Simulation summary

Within a learned potential, harmonic, on a structure that the potential relaxed and DFT didn't, trigonal BaBe2Sb2 in P-3m1 (element: Sb) is found to have a lowest zone-center optical phonon frequency (MLIP, imaginary shown as negative) of 33 cm-1, a highest Γ-point phonon frequency without LO-TO splitting (machine-learning potential) of 400 cm-1, a lowest phonon frequency at cell-doubling wavevectors from a machine-learning potential (negative if imaginary) of -26 cm-1, a largest imaginary phonon frequency from a machine-learning potential (given as negative, 0 if none) of -26 cm-1 and a highest phonon wavenumber calculated with a machine-learning force field of 423 cm-1.

monoclinic CuNiCo2O4 in P2/m was studied in a learned potential, harmonic, on a structure that the potential relaxed and DFT didn't, where its lowest zone-center optical phonon frequency (MLIP, imaginary shown as negative) equals 134 cm-1, its highest Γ-point phonon frequency without LO-TO splitting (machine-learning potential) equals 568 cm-1, its lowest phonon frequency at cell-doubling wavevectors from a machine-learning potential (negative if imaginary) equals 93 cm-1, its largest imaginary phonon frequency from a machine-learning potential (given as negative, 0 if none) equals 0 cm-1, its highest phonon wavenumber calculated with a machine-learning force field equals 573 cm-1 and its average vibrational frequency calculated with a machine-learned force field equals 306 cm-1.

orthorhombic CsLi2Cl3 in Imm2 (element: Cs) was studied in a learned potential, harmonic, on a structure that the potential relaxed and DFT didn't, where its lowest zone-center optical phonon frequency (MLIP, imaginary shown as negative) equals 59 cm-1, its highest Γ-point phonon frequency without LO-TO splitting (machine-learning potential) equals 396 cm-1, its lowest phonon frequency at cell-doubling wavevectors from a machine-learning potential (negative if imaginary) equals 22 cm-1, its largest imaginary phonon frequency from a machine-learning potential (given as negative, 0 if none) equals 0 cm-1, its highest phonon wavenumber calculated with a machine-learning force field equals 440 cm-1 and its average vibrational frequency calculated with a machine-learned force field equals 186 cm-1.

hexagonal Hg2Cd in P6_222 was studied in a learned potential, harmonic, on a structure that the potential relaxed and DFT didn't, where its lowest zone-center optical phonon frequency (MLIP, imaginary shown as negative) equals 8 cm-1, its highest Γ-point phonon frequency without LO-TO splitting (machine-learning potential) equals 103 cm-1, its lowest phonon frequency at cell-doubling wavevectors from a machine-learning potential (negative if imaginary) equals -6 cm-1 and its highest phonon wavenumber calculated with a machine-learning force field equals 121 cm-1.

Within a learned potential, harmonic, on a structure that the potential relaxed and DFT didn't, SrPtSb-type BaPtAs is found to have a lowest zone-center optical phonon frequency (MLIP, imaginary shown as negative) of 74 cm-1, a highest Γ-point phonon frequency without LO-TO splitting (machine-learning potential) of 205 cm-1, a lowest phonon frequency at cell-doubling wavevectors from a machine-learning potential (negative if imaginary) of 53 cm-1, a largest imaginary phonon frequency from a machine-learning potential (given as negative, 0 if none) of 0 cm-1, a highest phonon wavenumber calculated with a machine-learning force field of 211 cm-1 and an average vibrational frequency calculated with a machine-learned force field of 107 cm-1.

monoclinic KNaI2O6 in Pc (element: K) was studied in a learned potential, harmonic, on a structure that the potential relaxed and DFT didn't, where its lowest zone-center optical phonon frequency (MLIP, imaginary shown as negative) equals 51 cm-1, its lowest phonon frequency at cell-doubling wavevectors from a machine-learning potential (negative if imaginary) equals 30 cm-1, its largest imaginary phonon frequency from a machine-learning potential (given as negative, 0 if none) equals 0 cm-1, its highest phonon wavenumber calculated with a machine-learning force field equals 850 cm-1, its average vibrational frequency calculated with a machine-learned force field equals 303 cm-1 and its upper-to-lower edge frequency ratio of the lowest phonon band gap (machine-learning potential, 1 if no gap) equals 1.47.

In experiments on PbS (Fm-3m), the highest zone-centre phonon is 65.04 cm⁻¹ (300 K, zone-centre TO phonon). orthorhombic lead monosulfide in Pnma was studied in a learned potential, harmonic, on a structure that the potential relaxed and DFT didn't, where its lowest zone-center optical phonon frequency (MLIP, imaginary shown as negative) equals 23 cm-1, its highest Γ-point phonon frequency without LO-TO splitting (machine-learning potential) equals 269 cm-1, its lowest phonon frequency at cell-doubling wavevectors from a machine-learning potential (negative if imaginary) equals 16 cm-1, its largest imaginary phonon frequency from a machine-learning potential (given as negative, 0 if none) equals 0 cm-1, its highest phonon wavenumber calculated with a machine-learning force field equals 269 cm-1 and its average vibrational frequency calculated with a machine-learned force field equals 131 cm-1.

Within a learned potential, harmonic, on a structure that the potential relaxed and DFT didn't, tetragonal sodium aluminum bromide in I4_1/a (element: Na) is found to have a lowest zone-center optical phonon frequency (MLIP, imaginary shown as negative) of 32 cm-1, a highest Γ-point phonon frequency without LO-TO splitting (machine-learning potential) of 404 cm-1, a lowest phonon frequency at cell-doubling wavevectors from a machine-learning potential (negative if imaginary) of 10 cm-1 and a highest phonon wavenumber calculated with a machine-learning force field of 438 cm-1.

Within a learned potential, harmonic, on a structure that the potential relaxed and DFT didn't, orthorhombic MoO5H4 in Pmn2_1 is found to have a lowest zone-center optical phonon frequency (MLIP, imaginary shown as negative) of -128 cm-1, a highest Γ-point phonon frequency without LO-TO splitting (machine-learning potential) of 3665 cm-1, a lowest phonon frequency at cell-doubling wavevectors from a machine-learning potential (negative if imaginary) of -115 cm-1, a largest imaginary phonon frequency from a machine-learning potential (given as negative, 0 if none) of -128 cm-1 and a highest phonon wavenumber calculated with a machine-learning force field of 3665 cm-1.

Li2GeSiO5 in Cm was studied in a learned potential, harmonic, on a structure that the potential relaxed and DFT didn't, where its lowest zone-center optical phonon frequency (MLIP, imaginary shown as negative) equals 57 cm-1, its highest Γ-point phonon frequency without LO-TO splitting (machine-learning potential) equals 1104 cm-1, its lowest phonon frequency at cell-doubling wavevectors from a machine-learning potential (negative if imaginary) equals 20 cm-1, its largest imaginary phonon frequency from a machine-learning potential (given as negative, 0 if none) equals 0 cm-1, its highest phonon wavenumber calculated with a machine-learning force field equals 1155 cm-1 and its average vibrational frequency calculated with a machine-learned force field equals 470 cm-1.

Within a learned potential, harmonic, on a structure that the potential relaxed and DFT didn't, triclinic Li2ScRhSi2 in P-1 is found to have a lowest zone-center optical phonon frequency (MLIP, imaginary shown as negative) of 96 cm-1, a highest Γ-point phonon frequency without LO-TO splitting (machine-learning potential) of 606 cm-1, a lowest phonon frequency at cell-doubling wavevectors from a machine-learning potential (negative if imaginary) of 66 cm-1, a largest imaginary phonon frequency from a machine-learning potential (given as negative, 0 if none) of 0 cm-1, a highest phonon wavenumber calculated with a machine-learning force field of 613 cm-1 and an average vibrational frequency calculated with a machine-learned force field of 263 cm-1.

tetragonal BaCdTlH in P4/nmm was studied in PET-MAD, harmonic (on a structure that the potential relaxed and DFT didn't), where its lowest zone-center optical phonon frequency (MLIP, imaginary shown as negative) equals 29 cm-1, its highest Γ-point phonon frequency without LO-TO splitting (machine-learning potential) equals 663 cm-1, its lowest phonon frequency at cell-doubling wavevectors from a machine-learning potential (negative if imaginary) equals 20 cm-1, its largest imaginary phonon frequency from a machine-learning potential (given as negative, 0 if none) equals 0 cm-1, its highest phonon wavenumber calculated with a machine-learning force field equals 748 cm-1 and its average vibrational frequency calculated with a machine-learned force field equals 215 cm-1.

tetragonal Na4Bi2Te in I4/mmm was studied in PET-MAD, harmonic (on a structure that the potential relaxed and DFT didn't), where its lowest zone-center optical phonon frequency (MLIP, imaginary shown as negative) equals -59 cm-1, its highest Γ-point phonon frequency without LO-TO splitting (machine-learning potential) equals 189 cm-1, its lowest phonon frequency at cell-doubling wavevectors from a machine-learning potential (negative if imaginary) equals -59 cm-1, its largest imaginary phonon frequency from a machine-learning potential (given as negative, 0 if none) equals -59 cm-1 and its highest phonon wavenumber calculated with a machine-learning force field equals 203 cm-1.

Within a learned potential, harmonic, on a structure that the potential relaxed and DFT didn't, orthorhombic Cs4Pb3F10 in Aea2 is found to have a lowest zone-center optical phonon frequency (MLIP, imaginary shown as negative) of -26 cm-1, a highest Γ-point phonon frequency without LO-TO splitting (machine-learning potential) of 421 cm-1, a lowest phonon frequency at cell-doubling wavevectors from a machine-learning potential (negative if imaginary) of -26 cm-1, a largest imaginary phonon frequency from a machine-learning potential (given as negative, 0 if none) of -26 cm-1 and a highest phonon wavenumber calculated with a machine-learning force field of 421 cm-1.

LiGdReH6 in F-43m (element: H) was studied in a learned potential, harmonic, on a structure that the potential relaxed and DFT didn't, where its lowest zone-center optical phonon frequency (MLIP, imaginary shown as negative) equals 133 cm-1, its highest Γ-point phonon frequency without LO-TO splitting (machine-learning potential) equals 1932 cm-1, its lowest phonon frequency at cell-doubling wavevectors from a machine-learning potential (negative if imaginary) equals 60 cm-1, its largest imaginary phonon frequency from a machine-learning potential (given as negative, 0 if none) equals 0 cm-1, its highest phonon wavenumber calculated with a machine-learning force field equals 1932 cm-1 and its average vibrational frequency calculated with a machine-learned force field equals 713 cm-1.

Within a learned potential, harmonic, on a structure that the potential relaxed and DFT didn't, trigonal NaAlSi3O8 in P3 (element: Na) is found to have a lowest zone-center optical phonon frequency (MLIP, imaginary shown as negative) of 92 cm-1, a highest Γ-point phonon frequency without LO-TO splitting (machine-learning potential) of 1250 cm-1, a lowest phonon frequency at cell-doubling wavevectors from a machine-learning potential (negative if imaginary) of -25 cm-1, a largest imaginary phonon frequency from a machine-learning potential (given as negative, 0 if none) of -25 cm-1 and a highest phonon wavenumber calculated with a machine-learning force field of 1330 cm-1.

NaYPt2P2 in P63/mmc was studied in a learned potential, harmonic, on a structure that the potential relaxed and DFT didn't, where its lowest zone-center optical phonon frequency (MLIP, imaginary shown as negative) equals 26 cm-1, its highest Γ-point phonon frequency without LO-TO splitting (machine-learning potential) equals 346 cm-1, its lowest phonon frequency at cell-doubling wavevectors from a machine-learning potential (negative if imaginary) equals 17 cm-1, its largest imaginary phonon frequency from a machine-learning potential (given as negative, 0 if none) equals 0 cm-1, its highest phonon wavenumber calculated with a machine-learning force field equals 379 cm-1 and its average vibrational frequency calculated with a machine-learned force field equals 169 cm-1.

Within a learned potential, harmonic, on a structure that the potential relaxed and DFT didn't, trigonal LaYIrI in P-3m1 is found to have a lowest zone-center optical phonon frequency (MLIP, imaginary shown as negative) of 28 cm-1, a highest Γ-point phonon frequency without LO-TO splitting (machine-learning potential) of 181 cm-1, a lowest phonon frequency at cell-doubling wavevectors from a machine-learning potential (negative if imaginary) of 16 cm-1, a largest imaginary phonon frequency from a machine-learning potential (given as negative, 0 if none) of 0 cm-1, a highest phonon wavenumber calculated with a machine-learning force field of 181 cm-1 and an average vibrational frequency calculated with a machine-learned force field of 100 cm-1.

Within a learned potential, harmonic, on a structure that the potential relaxed and DFT didn't, cubic palladium monohydride in F-43m is found to have a lowest zone-center optical phonon frequency (MLIP, imaginary shown as negative) of 958 cm-1, a highest Γ-point phonon frequency without LO-TO splitting (machine-learning potential) of 958 cm-1, a lowest phonon frequency at cell-doubling wavevectors from a machine-learning potential (negative if imaginary) of 77 cm-1, a largest imaginary phonon frequency from a machine-learning potential (given as negative, 0 if none) of 0 cm-1, a highest phonon wavenumber calculated with a machine-learning force field of 1153 cm-1 and an average vibrational frequency calculated with a machine-learned force field of 551 cm-1.

Within PET-MAD, harmonic, on a structure that the potential relaxed and DFT didn't, hexagonal Li3YAg2 in P6/mmm (element: Y) is found to have a lowest zone-center optical phonon frequency (MLIP, imaginary shown as negative) of -63 cm-1, a highest Γ-point phonon frequency without LO-TO splitting (machine-learning potential) of 494 cm-1, a lowest phonon frequency at cell-doubling wavevectors from a machine-learning potential (negative if imaginary) of -66 cm-1, a largest imaginary phonon frequency from a machine-learning potential (given as negative, 0 if none) of -66 cm-1 and a highest phonon wavenumber calculated with a machine-learning force field of 494 cm-1.

Within a learned potential, harmonic, on a structure that the potential relaxed and DFT didn't, orthorhombic potassium iodate in Pnma is found to have a lowest zone-center optical phonon frequency (MLIP, imaginary shown as negative) of -29 cm-1, a highest Γ-point phonon frequency without LO-TO splitting (machine-learning potential) of 821 cm-1, a lowest phonon frequency at cell-doubling wavevectors from a machine-learning potential (negative if imaginary) of 20 cm-1, a largest imaginary phonon frequency from a machine-learning potential (given as negative, 0 if none) of -29 cm-1 and a highest phonon wavenumber calculated with a machine-learning force field of 844 cm-1.

tetragonal LaNi2Sb2 in P4/nmm (element: La) was studied in a learned potential, harmonic, on a structure that the potential relaxed and DFT didn't, where its lowest zone-center optical phonon frequency (MLIP, imaginary shown as negative) equals 23 cm-1, its highest Γ-point phonon frequency without LO-TO splitting (machine-learning potential) equals 234 cm-1, its lowest phonon frequency at cell-doubling wavevectors from a machine-learning potential (negative if imaginary) equals -12 cm-1, its largest imaginary phonon frequency from a machine-learning potential (given as negative, 0 if none) equals -12 cm-1 and its highest phonon wavenumber calculated with a machine-learning force field equals 240 cm-1.

KBa2AsO in P4/mmm (element: Ba) was studied in PET-OMAD, harmonic (on a structure that the potential relaxed and DFT didn't), where its lowest zone-center optical phonon frequency (MLIP, imaginary shown as negative) equals -28 cm-1, its highest Γ-point phonon frequency without LO-TO splitting (machine-learning potential) equals 324 cm-1, its lowest phonon frequency at cell-doubling wavevectors from a machine-learning potential (negative if imaginary) equals -44 cm-1, its largest imaginary phonon frequency from a machine-learning potential (given as negative, 0 if none) equals -44 cm-1 and its highest phonon wavenumber calculated with a machine-learning force field equals 352 cm-1.

Within a learned potential, harmonic, on a structure that the potential relaxed and DFT didn't, hexagonal YNiIr3Zn in P-6m2 (element: Y) is found to have a lowest zone-center optical phonon frequency (MLIP, imaginary shown as negative) of 45 cm-1, a highest Γ-point phonon frequency without LO-TO splitting (machine-learning potential) of 310 cm-1, a lowest phonon frequency at cell-doubling wavevectors from a machine-learning potential (negative if imaginary) of -26 cm-1, a largest imaginary phonon frequency from a machine-learning potential (given as negative, 0 if none) of -26 cm-1 and a highest phonon wavenumber calculated with a machine-learning force field of 320 cm-1.